Simulation summary

rhombohedral Al4C3, biaxially strained by -1.6% in the (0001) plane by PW91 -> CBM effective mass 0.35 m_0
scandium gallium yttrium nitride Sc2Ga2YN5 [I-4m2, No. 119] by DFT (PBEsol) -> theoretical density 4.723 g/cm^3, mean distance to the closest neighbouring atom 2.050 Å, a 3.377 Å, lattice parameter c 23.94 Å, average Y-site bond length (4 nearest neighbors) 2.218 Å
Ge1 O4 Sn1 [P2/c, No. 13], (001)-plane biaxial strain: +2%, cell clamped out of plane by rigid-ion Morse (force field) -> E(ε) − E(0) 13.64 meV/atom, average in-plane normal stress (+ tensile, − compressive) 9.817 GPa
indium gallium aluminum nitride In6GaAlN8 [P3m1, No. 156], uniaxial strain ∥ [0001]: -4.5% by GFN1-xTB (tight binding) -> E(ε) − E(0) 11.90 meV/atom, longitudinal stress in uniaxial tension (+) or compression (−) -5.126 GPa
potassium tungsten oxide K2WO4 [C2/m, No. 12] by DFT (PBEsol) -> atomic volume 18 Å³/atom [lab value: volume = 18.36 Å³/atom (diffraction)]
Sn3Ge6Si [R3m], -0.5% biaxial strain in the (0001) plane by DFT (PBEsol) -> atomic volume 26 Å³/atom
lead tin titanium oxide Pb2SnTiO6 [P4/mmm, No. 123] by r²SCAN+rVV10 (remark: doubtful: the differences between the cells may be largely numerical noise or rounding) -> CBM effective mass 0.78 m_0
Fe-Pt-Pd-Ni compound FePtPdNi [Pmmm, No. 47], biaxially strained by +1.2% in the (010) plane by PET-OMat-S (machine-learned potential) -> atomic volume 14 Å³/atom